Simulation summary

When CuHg2BS4 [I-4] is calculated with PBEsol (remark: without LO-TO splitting), the highest-frequency Γ mode without LO–TO splitting is 614 cm⁻¹.
We ran r²SCAN on SrLaAg2Bi2 [P-3m1] (remark: without LO-TO splitting) and found that its highest-frequency Γ mode without LO–TO splitting is 137 cm⁻¹.
We ran PBEsol on CaAuCuGe2 [I-4m2] (remark: without LO-TO splitting) and found that its highest-frequency Γ mode without LO–TO splitting is 247 cm⁻¹.
We ran r²SCAN on Sc2GeSe [R-3m] (remark: without LO-TO splitting) and found that its highest-frequency Γ mode without LO–TO splitting is 261 cm⁻¹.
We ran PBEsol on ordered Hg0.75Cd0.25Se0.25Te0.75 [Pmm2] (at the lattice parameters of Hg3ZnSeTe3) (remark: without LO-TO splitting) and found that its highest-frequency Γ mode without LO–TO splitting is 174 cm⁻¹.
When ordered Sn0.5Ge0.5N [P63/mmc] is calculated with HSE06 (remark: without LO-TO splitting), the highest-frequency Γ mode without LO–TO splitting is 784 cm⁻¹.
When bismuthinite (Bi2S3) (uniaxial [001] strain of -2.4%) is calculated with rVV10 (remark: without LO-TO splitting), the highest-frequency Γ mode without LO–TO splitting is 279 cm⁻¹.
When C3IN [P21/m] is calculated with PET-OMAD-S+D3(BJ) (machine-learned potential) (remark: without LO-TO splitting), the highest-frequency Γ mode without LO–TO splitting is 2255 cm⁻¹.
When L11 PtCu [R-3m] is calculated with PET-OMAD-S (machine-learned potential) (remark: without LO-TO splitting), the highest-frequency Γ mode without LO–TO splitting is 238 cm⁻¹.
When Sc2GeTe [R3m] is calculated with HSE06 (remark: without LO-TO splitting), the highest-frequency Γ mode without LO–TO splitting is 269 cm⁻¹.
When CdSnN2 [I-42d] (on the lattice of CdGeN2) is calculated with r²SCAN (remark: without LO-TO splitting), the highest-frequency Γ mode without LO–TO splitting is 820 cm⁻¹.
We ran r²SCAN on Rb2CuAuC4 [Pmmm] (P = 1.5 GPa) (remark: without LO-TO splitting) and found that its highest-frequency Γ mode without LO–TO splitting is 2052 cm⁻¹.
We ran SevenNet-0+D3(BJ) (machine-learned potential) on 3R-MoS2 [R3m] (remark: without LO-TO splitting) and found that its highest-frequency Γ mode without LO–TO splitting is 420 cm⁻¹. Measurements on MoS2 (P63/mmc) find a highest zone-centre phonon of 470 cm⁻¹ (300 K, infrared reflectivity).
When ordered YAgSe1.5S0.5 [Cm] (P = 2 GPa) is calculated with PBEsol (remark: without LO-TO splitting), the highest-frequency Γ mode without LO–TO splitting is 287 cm⁻¹.
We ran LDA on rocksalt ScS (uniaxial ε_[110] = +3.6%, ε⊥ = 0) (remark: without LO-TO splitting) and found that its highest-frequency Γ mode without LO–TO splitting is 343 cm⁻¹.
When AgInI4 [I-4] is calculated with MACE-MPA-0 (machine-learned potential) (remark: without LO-TO splitting), the highest-frequency Γ mode without LO–TO splitting is 163 cm⁻¹.